MgNa<sub>2</sub>Ba (Fm-3m), lattice fixed to that of BaCa<sub>2</sub>Mg; SCAN; mean density of states in a window of roughly ±0.2 eV centred on E<sub>F</sub>: 0.993 states/eV per atom; mean Fermi velocity ⟨v<sub>F</sub>⟩: 3.661 10⁵ m/s
InPt<sub>2</sub>Zn (Pmm2); DFT-HSE06; frequency of the lowest Γ-point optical mode (negative values denote imaginary frequencies): 36.65 1/cm
SnHfSi<sub>2</sub>CGe<sub>3</sub> (Cm); MACE-MPA-0 (machine-learned potential) (remark: without LO-TO splitting); maximum zone-center phonon frequency (no LO-TO splitting): 564 1/cm
ordered Sc<sub>0.25</sub>Al<sub>0.75</sub>N (P3m1), -0.5% (0001) biaxial strain; DFT-r2SCAN (remark: without LO-TO splitting); maximum zone-center phonon frequency (no LO-TO splitting): 830 1/cm
ordered Sr<sub>2</sub>MgSb<sub>1.5</sub>As<sub>0.5</sub> (Cm); DFT-r2SCAN; static dielectric constant: 14.3
RuV<sub>2</sub>TiN<sub>2</sub> (Imm2); DFT-PBEsol (remark: doubtful); bulk resistivity at room temperature: 94.1 μΩ-cm
YNiHgSn2 (I-4m2); HISS (remark: without LO-TO splitting); maximum zone-center phonon frequency (no LO-TO splitting): 219 1/cm
tetragonal RhMnBaP2 (I-4m2); DFT-PBEsol; mean density of states in a window of roughly ±0.2 eV centred on E<sub>F</sub>: 0.510 states/eV per atom; isotropic shear modulus μ (Hill approximation): 54.63 GPa; VRH-averaged elastic modulus E: 137.4 GPa; C<sub>11</sub>: 196.8 GPa; C<sub>12</sub>: 75.73 GPa; C<sub>13</sub>: 59.35 GPa
In2S3 (R-3m); optB86b-vdW; computed band gap E<sub>g</sub>: 0.47 eV [experiment: In2S3 (beta, tetragonal, I41/amd): band gap = 2.0 eV (single crystal, optical absorption)]
FeNaO<sub>3</sub> (R-3c); DFT-HSE06 (remark: not the ground state; without LO-TO splitting); maximum zone-center phonon frequency (no LO-TO splitting): 528 1/cm
AuFeSr<sub>2</sub>P<sub>2</sub> (P-6m2); DFT-r2SCAN (remark: not the ground state; doubtful); mean atomic volume: 22.6 Å³ per atom
Ru<sub>7</sub>Nb (P-6m2); GFN1-xTB (tight binding); mean atomic volume: 14.5 Å³ per atom
SnInAlSrO<sub>6</sub> (R3), +1% (11-20) biaxial strain; DFT-r2SCAN; strain energy: 1.859 meV atom⁻¹; average in-plane normal stress (+ tensile, − compressive): 2.030 GPa
ZnIn3PSe4 (P1); DFT-HSE06; enthalpy of formation: -0.64 eV atom⁻¹
NiZnY<sub>2</sub>B<sub>2</sub>N<sub>2</sub> (P-4m2); DFT-r2SCAN; mean density of states in a window of roughly ±0.2 eV centred on E<sub>F</sub>: 0.318 states/eV per atom
Sn<sub>3</sub>SeS<sub>2</sub> (C2/m); DFT-PBEsol; highest Γ-point phonon frequency of the simulation cell: 196.7 1/cm